## Ag₃AsSe₄ in I4̄2m
vdW-DF-C09 results
remark: without LO-TO splitting
highest zone-center phonon frequency: 239 cm⁻¹

## LaLuO₃ in P3m1, -1.6% (0001) biaxial strain
DFT (PBE) results
remark: without LO-TO splitting
highest zone-center phonon frequency: 509 cm⁻¹

## WAl₃ in I4/mmm
PET-MAD-S 1.6 (machine-learned potential) results
remark: without LO-TO splitting
highest zone-center phonon frequency: 390 cm⁻¹

## YAl₂BSb₄ in P3m1
PET-OMAD-S (machine-learned potential) results
remark: without LO-TO splitting
highest zone-center phonon frequency: 509 cm⁻¹

## InGaP2 in Pmn21, -1.5% biaxial strain in the (001) plane
DFT (PBE) results
remark: without LO-TO splitting
highest zone-center phonon frequency: 359 cm⁻¹
measured: unstrained InGaP2 (alloy, F-43m): highest zone-centre phonon 372 cm⁻¹ (infrared transmission)

## SnGeSTe in R3m, -2.4% biaxial strain in the (0001) plane
rev-vdW-DF2 results
remark: without LO-TO splitting
highest zone-center phonon frequency: 210 cm⁻¹

## Ta₂O₅ in Cmmm, [010] axis strained uniaxially by -2%
DFT (PBEsol) results
remark: without LO-TO splitting
highest zone-center phonon frequency: 901 cm⁻¹

## 2H-ScCuO2 in P63/mmc, +2.4% biaxial strain in the (10-10) plane
PET-OMat-S+D3(BJ) (machine-learned potential) results
remark: without LO-TO splitting
highest zone-center phonon frequency: 687 cm⁻¹

## damiaoite (PtIn₂)
PET-OMat-S (machine-learned potential) results
remark: without LO-TO splitting
highest zone-center phonon frequency: 127 cm⁻¹

## SnPb₃Se₄ in Pm3̄m
GFN1-xTB (tight binding) results
remark: without LO-TO splitting
highest zone-center phonon frequency: 115 cm⁻¹

## InAlAsBi in Pmm2
PBE+D3 results
remark: without LO-TO splitting
highest zone-center phonon frequency: 309 cm⁻¹

## InAl2N3 in P3m1
DFT (PBEsol) results
remark: without LO-TO splitting
highest zone-center phonon frequency: 779 cm⁻¹